{"compound": "ordered ZrS1.5Se0.5", "space_group": "Cm", "method": "rVV10", "density of electronic states g(E) within roughly 0.2 eV on either side of the Fermi level [states/eV per atom]": 0.467}
{"compound": "cesium silver platinum fluoride (CsAgPtF6)", "space_group": "P312", "method": "DD-r2SCANH", "calculated minimum vertical band gap [eV]": 6.765}
{"compound": "sodium bismuth titanium oxide (NaBiTi2O6)", "space_group": "P4mm", "method": "r2SCAN", "heat of formation [eV atom⁻¹]": -2.64}
{"compound": "alpha-SrSiO3", "method": "PBEsol", "atomic volume [Å³ per atom]": 14.8, "measured": "volume 14.92 Å³/atom (293 K, diffraction)"}
{"compound": "intermetallic LaCe2In2", "space_group": "Imm2", "system": "+1.6% uniaxial strain along [100]", "method": "PBEsol", "atomic volume [Å³ per atom]": 28.6}
{"compound": "Mg2AgO6Cl", "space_group": "R3", "method": "PBEsol", "R(589 nm) [%]": 14.43, "RI at 589 nm": 1.486, "imaginary refractive index (589 nm)": 0.875, "RI at 193 nm": 1.856, "imaginary refractive index (193 nm)": 0.766}
{"compound": "zirconium molybdenum oxide (ZrMo2O8)", "space_group": "P-3m1", "system": "-1% uniaxial strain along [11-20]", "method": "rev-vdW-DF2", "remark": "doubtful", "harmonic average of the effective mass of holes over crystal directions [m0]": 2.915}
{"compound": "Ga2STe2", "space_group": "C2/m", "method": "LDA", "calculated energy band gap [eV]": 0.82}
{"compound": "intermetallic Rh2Pt7", "space_group": "Fmmm", "system": "on the lattice of Co2Pt7", "method": "PBEsol+DMFT", "largest long-lived d-shell local moment in the paramagnetic state [μB]": 0.257, "largest instantaneous d-shell magnetic moment [μB]": 1.296, "quasi-particle mass in units of the bare band mass": 1.096}
{"compound": "Pt3TiTeSe7", "space_group": "Cm", "method": "r2SCAN+D3(BJ)", "density of electronic states g(E) within roughly 0.4 eV on either side of the Fermi level [states/eV per atom]": 0.192}
{"compound": "copper manganese oxide (CuMnO2)", "space_group": "P-1", "system": "+2% biaxial strain in the (001) plane, other dimensions held", "method": "PBEsol", "net magnetic moment μ [μB/atom]": 0.00}
{"compound": "C10H2F4O2S", "space_group": "P-1", "method": "rVV10", "electron effective mass [m0]": 1.03}